DFT results

YCu2 (space group Imma) by PBEsol -> average volume per atom 17.1 Å3/atom; vs measured: volume = 18.07 Å³/atom (diffraction)
Ba3Al2Sb4 (space group C2/m) by HSE06 -> average volume per atom 36.6 Å3/atom
inverse perovskite Ba3GeO (space group Pnma) by HSE06 -> computed smallest valence-to-conduction band separation at the same k-point 0.64 eV, computed band gap in the presence of spin-orbit coupling 0.63 eV; vs measured: optical gap = 0.58 eV (at an unstated temperature, by diffuse reflectance, on a polycrystal)
Tc2Ru2C (space group P6_3/mmc) by r2SCAN -> modulus of rigidity (G) 193 GPa, elastic modulus 488 GPa
Bi2CdO4 (space group P4_2/mbc), (210) facet by r2SCAN -> surface energy per unit area 0.47 J/m^2
Mg3Zn3As4 (space group I213), temperature: 300 by Boltzmann equation in PET-MAD, on a structure that the potential relaxed and DFT didn't -> mean lattice thermal conductivity κL at 300 K (BTE, machine learning potential) 2.00 W/m-K, lattice thermal conductivity along the most conductive direction at 300 K from the Boltzmann transport equation with a machine-learned potential 2.00 W/m-K, lowest principal lattice thermal conductivity (LTC) at 300 K from a phonon BTE calculation with a machine learning potential (MLP) 2.00 W/m-K, ratio of maximum to minimum directional lattice thermal conductivity at 300 K from the Boltzmann transport equation with a machine learning interatomic potential 1.00, average isotopically pure lattice thermal conductivity at 300 K (BTE, machine-learning potential) 2.01 W/m-K, phonon ⟨Γ/ω⟩ at 300 K (MLIP, BTE) 2.67 %
WSiC2 (space group P6_3/mmc) by r2SCAN -> modulus of rigidity (G) 286 GPa, elastic modulus 669 GPa
Sc2Ti (space group P6/mmm) by optB86b-vdW -> ΔEf 0.14 eV per atom
Ga2Se5 (space group Pnn2), temperature: 900, bands: hse06, carriers: holes, doping: 19 by AMSET without the carriers' screening of phonons (r2SCAN's bands fitted to HSE06's, with spin-orbit coupling) -> AMSET hole drift mobility at T = 900 K 3 cm²/Vs, hole mobility μh at 900 K along the second-highest-mobility axis (AMSET) 3 cm²/Vs, relative contribution of polar optical phonons to hole scattering in the pure crystal at 900 K 96 %, 1/τ_POP (holes, pure crystal, 900 K) 343.8 per ps, AMSET carrier mobility at a p-type doping level of 10¹⁹ cm⁻³ and T = 900 K 2 cm²/Vs, AMSET-predicted p-type electrical conductivity at a carrier density of 10¹⁹ cm⁻³ and T = 900 K 4 S/cm
Sc4In4N (space group P4/mmm) by r2SCAN -> ρ(300 K) 25.2 μΩ·cm
Mo2SiAs (space group P-6m2), (10-10) facet by PBEsol -> surface energy per unit area 2.32 J/m^2
TaVO4 (space group I4_1md) by r2SCAN+U -> lowest optical phonon frequency at Γ 110 1/cm
Be3P2 (space group R32) by r2SCAN+rVV10 -> D_calc 2.36 g/cm³, cohesion energy 3.95 eV per atom, density of states at the Fermi level 0.017 per eV per atom; vs measured: Be3P2 (cubic, Ia-3): density = 2.24 g/cm³ (298 K)
BiSc2Te3 (space group P-3m1) by r2SCAN+D4 -> D_calc 6.00 g/cm³, decomposition energy ΔEd (compound minus competing phases) 59 meV per atom, density of states at the Fermi level 0.16 per eV per atom
CaSn4Te5 (space group P4/nmm) by HSE06 -> computed smallest valence-to-conduction band separation at the same k-point 0.49 eV
Ca6ZrO8 (space group Fm-3m) by r2SCAN -> modulus of rigidity (G) 73 GPa, elastic modulus 179 GPa
Gd3Ga5O12 (space group Ia-3d) by r2SCAN -> ΔEf -2.77 eV per atom
BePO2N (space group Cm), (010) facet by r2SCAN -> ionization potential 6.71 eV
Li2PbSiTe4 (space group I-42m) by HSE06+D3 -> ΔEf -0.56 eV per atom
Li3P (space group Fm-3m) by r2SCAN+rVV10 -> computed smallest valence-to-conduction band separation at the same k-point 4.04 eV
Sr4GeSiB4O14 (space group P-4) by r2SCAN -> modulus of rigidity (G) 81 GPa, elastic modulus 202 GPa
SrCaGa4 (space group P6/mmm), (10-12) surface by r2SCAN -> vacuum work function 3.27 eV
rock-salt LaAs (space group Fm-3m) by r2SCAN+rVV10 -> average volume per atom 29.4 Å3/atom; vs measured: volume = 29.09 Å³/atom (diffraction)
ZrGeO4 (space group I41/a) by HSE06 -> computed bandgap energy 5.75 eV
FeF3 (space group P6_322), (10-10) facet by r2SCAN+U -> surface energy per unit area 0.64 J/m^2
TiBi4 (space group P4/mcc) by Ziman's formula (on r2SCAN's electron-phonon coupling, with PBEsol's spin-orbit correction) -> phonon-limited TCR at 300 K (r2SCAN, including any SOC correction) 0.343 % per K
NaAl4W3Re4O27 (space group Pmc2_1), wavelength: 633, thickness: 10 by r2SCAN -> lowest principal plasma energy 0.01 eV, optical transmission window width above the lowest-energy plasmon 1.33 eV, optical reflectivity at a wavelength of 633 nm 34 %, LSPR quality factor −ε′/ε″ (λ = 633 nm) 1.43, L* colour parameter 58, b* component in CIE L*a*b* color space 41
PtTe2 (space group R-3m) by r2SCAN+rVV10 -> computed bandgap energy 0.00 eV; vs measured: PtTe2 (layered 1T, P-3m1): band gap = 0.5 eV (monolayer, scanning tunneling spectroscopy)
Ba3Mn7O10 (space group Pmmn) by r2SCAN+U -> D_calc 5.73 g/cm³, decomposition energy ΔEd (compound minus competing phases) 13 meV per atom
BiSb3Te6 (space group R-3m), temperature: 600, bands: hse06 by Boltzmann transport at a constant relaxation time (r2SCAN's bands fitted to HSE06's, with spin-orbit coupling) -> thermopower of the undoped material at 600 K 47 μV/K
CaHfS3 (space group Pnma), wavelength: 248 by HSE06 with independent particles -> optical absorption coefficient at 248 nm (HSE06 bands) 84.09 per μm, HSE06 high-frequency dielectric constant in the independent-particle approximation 6.84
AuSi2AsP2 (space group Cmc2_1) by HSEsol -> average volume per atom 19.5 Å3/atom